DFT results

spinel MgGa₂O₄ by HSE06@PBE => calculated bandgap energy 4.70 eV
Mg4ZnO5 in Immm, (010) surface, 4.2 Å film by GGA-PBEsol => calculated bandgap energy 2.66 eV
hexagonal TiAs(112̄0) in P6₃/mmc, no. 194, 7.3-Å-thick slab by GGA-PBE => calculated bandgap energy 0.00 eV
hexagonal SrAlGe(112̄0) in P6̄m2, no. 187, 8.6-Å-thick slab by GGA-PBEsol => calculated bandgap energy 0.00 eV; vs experimental value: bulk SrAlGe (P-6m2): band gap = 0 eV (a metal, no gap)